{"formula": "ordered Ba₀.₅Sr₀.₅RuO₃", "sg": "Imm2", "xc": "PBE", "formation energy from the elements [eV/atom]": -1.76}
{"formula": "WTa", "sg": "Cmmm", "xc": "PW91", "remark": "doubtful: it includes the strain energy of another functional's geometry", "formation energy from the elements [eV/atom]": -0.06}
{"formula": "Pt₃S₂Se₄", "sg": "C2/m", "case": "ultrathin sheet, 1 layer", "xc": "PBE+D3(BJ)", "formation energy from the elements [eV/atom]": -0.25}
{"formula": "WSi3C4", "sg": "P3m1", "xc": "WC", "remark": "doubtful: it includes the strain energy of another functional's geometry", "formation energy from the elements [eV/atom]": 0.01}
{"formula": "ZnAg₂SiSO₃", "sg": "Pc", "xc": "PBEsol", "formation energy from the elements [eV/atom]": -1.22}
{"formula": "orthorhombic PtSi", "sg": "Pnma", "lab value": "formation enthalpy = -120 kJ/mol, or -0.62 eV/atom (298.15 K)", "xc": "PBEsol", "remark": "doubtful: it includes the strain energy of another functional's geometry", "formation energy from the elements [eV/atom]": -0.72}
{"formula": "ordered Zr₀.₅Ti₀.₅GeSi", "sg": "C2", "xc": "LDA", "remark": "doubtful: it includes the strain energy of another functional's geometry", "formation energy from the elements [eV/atom]": -0.58}
{"formula": "ordered Ba₁.₅Sr₀.₅H₃NSe₆", "sg": "P6̄", "xc": "r2SCAN", "formation energy from the elements [eV/atom]": -0.59}
{"formula": "Pt2Mo-type VNi2", "sg": "Immm", "xc": "LDA", "formation energy from the elements [eV/atom]": -0.29}
{"formula": "rock-salt SnSe", "sg": "Fm-3m", "lab value": "SnSe (Pnma): formation enthalpy = -88.7 kJ/mol (298.15 K)", "xc": "PBEsol", "formation energy from the elements [eV/atom]": -0.45}
{"formula": "TaZrS4", "sg": "P2/m", "xc": "r2SCAN+rVV10", "remark": "doubtful: it includes the strain energy of another functional's geometry", "formation energy from the elements [eV/atom]": -1.52}
{"formula": "Nb3Ni8", "sg": "C2/m", "xc": "PBEsol", "remark": "doubtful: it includes the strain energy of another functional's geometry", "formation energy from the elements [eV/atom]": -0.30}
{"formula": "AuK₂P", "sg": "Cmcm", "xc": "AM05", "remark": "doubtful: it includes the strain energy of another functional's geometry", "formation energy from the elements [eV/atom]": -0.44}
{"formula": "ordered Sn₁.₅Ge₀.₅C", "sg": "P3m1", "xc": "LDA", "remark": "doubtful: it includes the strain energy of another functional's geometry", "formation energy from the elements [eV/atom]": 0.83}
{"formula": "NbPO5", "sg": "P4/nmm", "xc": "r2SCAN+rVV10", "remark": "doubtful: it includes the strain energy of another functional's geometry", "formation energy from the elements [eV/atom]": -2.69}
{"formula": "Ni2AuSn", "sg": "Cmcm", "xc": "vdW-DF-cx", "remark": "doubtful: it includes the strain energy of another functional's geometry", "formation energy from the elements [eV/atom]": -0.09}